## tetragonal Ti₂HfCN₂ (space group I4/mmm, No. 139)
DFT-PBE results
DOS within ~0.2 eV of E_F: 0.366 states/eV per atom

## trigonal TiNbCN (space group P3m1, No. 156)
DFT-PBE results
DOS within ~0.2 eV of E_F: 0.724 states/eV per atom
average Fermi velocity: 2.451 10⁵ m/s

## bcc Ba, +1.2% axial strain in the [111] direction
DFT-PBEsol results
DOS within ~0.2 eV of E_F: 1.233 states/eV per atom
average Fermi velocity: 3.922 10⁵ m/s
directionally averaged bare plasma frequency: 2.980 eV
ħω_p,ab: 2.960 eV
free-carrier plasma energy in the c direction: 3.020 eV
direction-averaged ρλ: 23.35 10⁻¹⁶ Ω m²

## tetragonal LaLiSi₃ (space group I4mm, No. 107)
DFT-PBEsol results
DOS within ~0.2 eV of E_F: 0.372 states/eV per atom
directionally averaged bare plasma frequency: 5.739 eV
ħω_p,ab: 6.812 eV
free-carrier plasma energy in the c direction: 2.454 eV
direction-averaged ρλ: 12.45 10⁻¹⁶ Ω m²
ρ_0λ within the basal plane: 9.042 10⁻¹⁶ Ω m²

## tetragonal TaZrC₂ (space group P4/mmm, No. 123)
WC results
DOS within ~0.2 eV of E_F: 0.286 states/eV per atom
average Fermi velocity: 7.487 10⁵ m/s

## Nb2IrCu (space group Pmm2)
r²SCAN+D3(BJ)-ATM results
DOS within ~0.2 eV of E_F: 0.795 states/eV per atom
average Fermi velocity: 3.429 10⁵ m/s

## tetragonal Hf₂ZrNbN₄ (space group I4̄m2, No. 119)
DFT-PBE results
DOS within ~0.2 eV of E_F: 0.375 states/eV per atom

## cubic BaRh₂ (space group Fd3̄m, No. 227)
r²SCAN+SOC results
DOS within ~0.2 eV of E_F: 1.126 states/eV per atom

## NiCuAl2 (space group P4/mmm)
DFT-PBE results
DOS within ~0.2 eV of E_F: 0.231 states/eV per atom
average Fermi velocity: 8.682 10⁵ m/s

## hcp Tc (space group P63/mmc)
DFT-PBEsol results
DOS within ~0.2 eV of E_F: 0.973 states/eV per atom
average Fermi velocity: 5.164 10⁵ m/s
directionally averaged bare plasma frequency: 8.317 eV
ħω_p,ab: 7.718 eV
free-carrier plasma energy in the c direction: 9.402 eV
direction-averaged ρλ: 4.791 10⁻¹⁶ Ω m²

## C54-TiSi₂, -0.75% axial strain in the [010] direction
DFT (LDA) results
DOS within ~0.2 eV of E_F: 0.352 states/eV per atom
ΔE vs. the undeformed cell: 0.890 meV/atom
tension-positive uniaxial stress: -2.705 GPa

## tetragonal Hf₂TaWN₂ (space group P4mm, No. 99)
revPBE results
DOS within ~0.2 eV of E_F: 0.843 states/eV per atom

## L12 LuAl3 (space group Pm-3m)
DFT-PBEsol results
DOS within ~0.2 eV of E_F: 0.317 states/eV per atom
average Fermi velocity: 7.851 10⁵ m/s
directionally averaged bare plasma frequency: 6.111 eV
direction-averaged ρλ: 12.38 10⁻¹⁶ Ω m²

## tetragonal In (space group I4/mmm, No. 139)
PBE+D4 results
DOS within ~0.2 eV of E_F: 0.454 states/eV per atom
average Fermi velocity: 14.89 10⁵ m/s
directionally averaged bare plasma frequency: 10.54 eV
ħω_p,ab: 10.71 eV
free-carrier plasma energy in the c direction: 10.19 eV
direction-averaged ρλ: 7.103 10⁻¹⁶ Ω m²
experiment: plasma energy 10.9 eV (unrestricted Drude plus two-Lorentz fit)

## hexagonal Cu₃Ni (space group P6̄m2, No. 187), lattice parameters set to Ru₃Ni values
DFT-PBEsol results
DOS within ~0.2 eV of E_F: 0.637 states/eV per atom
average Fermi velocity: 4.609 10⁵ m/s

## rutile PtO₂ (space group P4₂/mnm, No. 136)
DFT-r2SCAN results
DOS within ~0.2 eV of E_F: 0.348 states/eV per atom

## C40 VSi₂ (space group P6₄22, No. 181)
DFT-r2SCAN results
DOS within ~0.2 eV of E_F: 0.548 states/eV per atom

## tetragonal Hf₂MoC₂N (space group I4mm, No. 107)
rev-vdW-DF2 results
DOS within ~0.2 eV of E_F: 0.352 states/eV per atom

## tetragonal WSiAs (space group P4/nmm, No. 129), lattice parameters set to NbSiAs values
r²SCAN+SOC results
DOS within ~0.2 eV of E_F: 0.505 states/eV per atom

## tetragonal LiCd₂P₂ (space group I4/mmm, No. 139), lattice parameters set to LiCu₂P₂ values
DFT-r2SCAN results
DOS within ~0.2 eV of E_F: 0.331 states/eV per atom
directionally averaged bare plasma frequency: 5.190 eV
ħω_p,ab: 3.852 eV
free-carrier plasma energy in the c direction: 7.151 eV
direction-averaged ρλ: 13.98 10⁻¹⁶ Ω m²
ρ_0λ within the basal plane: 23.90 10⁻¹⁶ Ω m²

## LaNiC2 (space group Amm2)
DFT-PBE results
DOS within ~0.2 eV of E_F: 0.525 states/eV per atom
average Fermi velocity: 2.836 10⁵ m/s

## D022 NbAl₃ (space group I4/mmm, No. 139)
DFT-PBEsol results
DOS within ~0.2 eV of E_F: 0.163 states/eV per atom
average Fermi velocity: 2.885 10⁵ m/s
polycrystalline shear modulus in the Voigt-Reuss-Hill approximation: 110.7 GPa
Young's modulus (Voigt–Reuss–Hill average): 260.4 GPa
elastic tensor component C11: 258.2 GPa
elastic tensor component C12: 101.2 GPa

## trigonal ordered In₀.₅Al₀.₅As₀.₅P₁.₅ (space group P3m1, No. 156)
DFT-PBEsol results
remark: doubtful
DOS within ~0.2 eV of E_F: 0.170 states/eV per atom

## NiAs-type IrSn (space group P63/mmc), -0.8% biaxial strain in the (0001) plane
optB88-vdW results
DOS within ~0.2 eV of E_F: 0.423 states/eV per atom
average Fermi velocity: 7.457 10⁵ m/s
ΔE vs. the undeformed cell: 1.522 meV/atom
average in-plane stress (tensile positive): -1.604 GPa